DFT results

r2SCAN+D3(BJ) gives PbSnNCl (space group R3m) (remark: doubtful) an average v_F of 4.972 10⁵ m/s.
PET-MAD-S 1.6 (machine-learned potential) gives Na2AlInSi4O12 (space group C2, monoclinic) (+2.4% biaxial strain parallel to (001)) a cell volume per atom of 11 Å³ per atom.
DFT (PBEsol) predicts that W4FeNiB4 (space group C2/m, monoclinic) (-1.5% biaxial strain parallel to (100)) has a N(E) within ~0.2 eV of E_F of 0.379 states/eV per atom, an elastic strain energy of 10.31 meV atom⁻¹ and a mean in-plane stress σ_∥ (positive = tensile) of -10.88 GPa.
DFT (PBE) gives Pb2Si3Ge5 (space group R3m) a cell volume per atom of 26 Å³ per atom.
DFT (r2SCAN) predicts that In3GaAs2Sb2 (space group Cm, monoclinic) (-1.2% biaxial strain parallel to (010)) has a lattice parameter a of 14.42 angstrom, a b-axis length of 4.440 angstrom, a unit cell dimension c of 7.555 angstrom, a density of 5.631 g/cm3, a mean distance to the closest neighbouring atom of 2.591 angstrom and a smallest first-neighbour distance of indium of 2.621 angstrom.
DFT (r2SCAN) gives TaCrAlC (space group P-3m1, trigonal) (at 5 GPa) a calculated bandgap energy of 0.0 eV.
DFT (PBE) predicts that CsW2O6 (space group Fd-3m) (+3% biaxial strain in the (001) plane) has a calculated bandgap energy of 0.0 eV.
SevenNet-0 (machine-learned potential) predicts that Zn6S2SeTe3 (space group Cm, monoclinic) has a lowest zone-center optical phonon frequency (negative if imaginary) of 40.23 1/cm.
DFT (r2SCAN) predicts that TiRu2NbO8 (space group Cmmm, orthorhombic) has a N(E) within ~0.4 eV of E_F of 0.356 states/eV per atom and a degree of spin polarisation around E_F of -68.85 %.
PBEsol+D3(BJ) predicts that SrGaSn (space group P6_3/mmc, hexagonal) (remark: doubtful: it includes the strain energy of another functional's geometry) has a ΔE_f of -0.6 eV atom⁻¹.
PET-OMat-S (machine-learned potential) predicts that silver orthoborate (space group R32, rhombohedral) has a cell volume per atom of 14 Å³ per atom. When Ag3BO3 (R32) is measured, the volume is 13.59 Å³/atom (diffraction).
DFT (r2SCAN) gives Nb2AsP (space group Cc, monoclinic) a ΔE_f of -0.9 eV atom⁻¹.
DFT (PBE) predicts that MoRuN2 (space group Cmc2_1, orthorhombic) has a cell volume per atom of 10 Å³ per atom.
MACE-MPA-0 (machine-learned potential) predicts that L12 TiPd3 has a cell volume per atom of 15 Å³ per atom. As measured, TiPd3 (Pm-3m) has a volume of 13.94 Å³/atom (diffraction).
PET-MAD-S 1.6 (machine-learned potential) predicts that Ta3VO10 (space group P-4, tetragonal) has a lowest zone-center optical phonon frequency (negative if imaginary) of 56.47 1/cm.
PET-MAD-S 1.6 (machine-learned potential) predicts that TiTaSi2 (space group Pm, monoclinic) (at 5 GPa) has a cell volume per atom of 15 Å³ per atom.
revPBE gives InTe (space group P63/mmc) (remark: doubtful: it includes the strain energy of another functional's geometry) a structural energy difference relative to the I4/mcm form of 34.12 meV atom⁻¹.
DFT (PBEsol) gives Mg2Cd2SeTe3 (space group Cm, monoclinic) (ε = +1.6% along [001], all other strain components zero) a calculated direct band gap of 1.180 eV.
DFT (PBE) gives Ba2SrTi3O9 (space group P3m1, trigonal) a cell volume per atom of 13 Å³ per atom.
DFT (PBE) predicts that a 2D form of In4Se3S (remark: doubtful) has a CBM depth below vacuum of 4.5 eV.
SevenNet-l3i5+D3(BJ) (machine-learned potential) gives Pb2ZrTiO6 (space group Pmm2) (-0.8% biaxial strain in the (001) plane) an elastic strain energy of 0.924 meV atom⁻¹ and a mean in-plane stress σ_∥ (positive = tensile) of -1.309 GPa.
DFT (PBE) predicts that KLiTa2O6 (space group R3, rhombohedral) (at 1.5 GPa) (remark: doubtful) has a cell volume per atom of 13 Å³ per atom.
DFT (PBE) predicts that YSc3AlN5 (space group R3m, rhombohedral) has a lowest zone-center optical phonon frequency (negative if imaginary) of 109.0 1/cm.
WC predicts that copper thiophosphate (space group P2_1, monoclinic) has a N(E) within ~0.4 eV of E_F of 0.459 states/eV per atom.